{"compound": "NaMn₃AlO₈", "space_group": "No. 166", "method": "HSE06", "calculated band gap [eV]": 4.13}
{"compound": "ScGe3N5", "space_group": "P21/m", "method": "r²SCAN", "formation enthalpy [eV per atom]": -0.56}
{"compound": "o-LiBH₄", "method": "r²SCAN", "atomic volume [A^3/atom]": 8.6}
{"compound": "Ge₃MoO₉", "space_group": "No. 1", "method": "r²SCAN", "formation enthalpy [eV per atom]": -1.77}
{"compound": "ZnSn₃Sb₂", "space_group": "No. 51", "method": "r²SCAN+rVV10", "compression modulus [GPa]": 48}
{"compound": "Mn₃Sc₂In₆Al₁₃O₃₆", "space_group": "No. 8", "method": "r²SCAN, by a search for non-collinear orders", "net moment μ_net with unconstrained spin directions [μB per formula unit]": 0.71}
{"compound": "zinc-blende TlSb", "method": "r²SCAN+rVV10", "atomic volume [A^3/atom]": 36.9, "measured": "TlSb (Pm-3m): volume = 28.76 Å³/atom (diffraction)"}
{"compound": "BaPdSc2O6", "space_group": "P21/c", "method": "r²SCAN+rVV10", "atomic volume [A^3/atom]": 13.6}